Calculated properties

crystal; space group; case; lab value; functional; result
CsGeTaS₅; P1̄, No. 2; under biaxial strain of +2.4% in the (001) plane; "CsGeTaS5 (P-1): a = 7.012, b = 7.202, c = 9.267 Å (cell quoted from ICSD entry 417875, on the paper's own axes); unstrained CsGeTaS5 (triclinic, P-1): density 4.363 g/cm³ (calculated from X-ray cell)"; r²SCAN; "unit-cell edge length a 7.257 Å; lattice constant b 7.651 Å; c 9.283 Å; density 4.009 g/cm³; avg. NN distance rNN 2.417 Å; min. Ta–1NN distance 2.296 Å"
CSi₄; Imm2, No. 44; under biaxial strain of +4.5% in the (001) plane; -; r²SCAN; "unit-cell edge length a 3.657 Å; lattice constant b 18.42 Å; c 4.882 Å; density 2.511 g/cm³; avg. NN distance rNN 2.089 Å; min. C–1NN distance 1.941 Å"
Y₂ScInN₄; Pmm2, No. 25; -; -; HSE; "unit-cell edge length a 3.342 Å; lattice constant b 4.779 Å; c 6.627 Å; density 6.176 g/cm³; avg. NN distance rNN 2.323 Å"
C₁₈H₁₆Cl₂N₄Pd; P1̄, No. 2; at 0.5 GPa; C18H16Cl2N4Pd (P-1): a = 7.166, b = 7.916, c = 9.529 Å (293 K, X-ray diffraction, on the paper's own axes); HSE06+D3; "unit-cell edge length a 7.001 Å; lattice constant b 7.710 Å; c 9.433 Å; density 1.845 g/cm³; avg. NN distance rNN 1.201 Å; min. Cl–1NN distance 2.296 Å"
AuCu3-type TmIn₃; -; -; a = 4.455 Å (diffraction); GGA-PBEsol; "unit-cell edge length a 4.554 Å; density 9.026 g/cm³; avg. NN distance rNN 3.220 Å"
ZrTiO4; Pmmm; -1.2% uniaxial strain along [010]; unstrained ZrTiO4 (orthorhombic, Pbcn): density 5.15 g/cm³ (theoretical density from unit cell); r²SCAN; "unit-cell edge length a 3.140 Å; lattice constant b 6.609 Å; c 6.721 Å; density 4.836 g/cm³; avg. NN distance rNN 2.003 Å; min. O–1NN distance 1.940 Å"
V2PdAuS4; P312; -; -; r²SCAN; "unit-cell edge length a 5.486 Å; c 15.05 Å; density 6.774 g/cm³; avg. NN distance rNN 2.317 Å; min. V–1NN distance 2.326 Å; distance from vanadium to the furthest atom in its first coordination sphere 2.340 Å"
MgZn5S3Te3; P3m1; +0.75% uniaxial strain along [11-20]; -; GGA-PBEsol; "unit-cell edge length a 4.085 Å; c 19.91 Å; density 4.766 g/cm³; avg. NN distance rNN 2.454 Å; min. Zn–1NN distance 2.312 Å; distance from zinc to the furthest atom in its first coordination sphere 2.635 Å"
C₄H₁₂F₄O₂S₂Pb₂; P1̄, No. 2; at 4.5 GPa; -; r2SCAN+rVV10; "unit-cell edge length a 5.303 Å; lattice constant b 7.322 Å; c 7.180 Å; density 4.353 g/cm³; avg. NN distance rNN 1.398 Å; average distance from the Pb site to its 5 nearest neighbors 2.340 Å"
SnGe₃Se₄; R3̄m, No. 166; -; -; GGA-PBEsol; "unit-cell edge length a 3.994 Å; c 39.35 Å; density 5.979 g/cm³; avg. NN distance rNN 2.812 Å"
Cu₂ZnGeTe₄; C2, No. 5; -; Cu2ZnGeTe4 (stannite, I-42m): density 6.067 g/cm³ (300 K, X-ray); r²SCAN; "unit-cell edge length a 8.520 Å; lattice constant b 11.98 Å; c 6.025 Å; density 5.920 g/cm³; avg. NN distance rNN 2.579 Å"
Pu3Sn; P4mm; -; -; GGA-PBEsol; "unit-cell edge length a 4.533 Å; c 4.573 Å; density 15.04 g/cm³; avg. NN distance rNN 3.166 Å; min. Pu–1NN distance 3.154 Å; distance from plutonium to the furthest atom in its first coordination sphere 3.286 Å"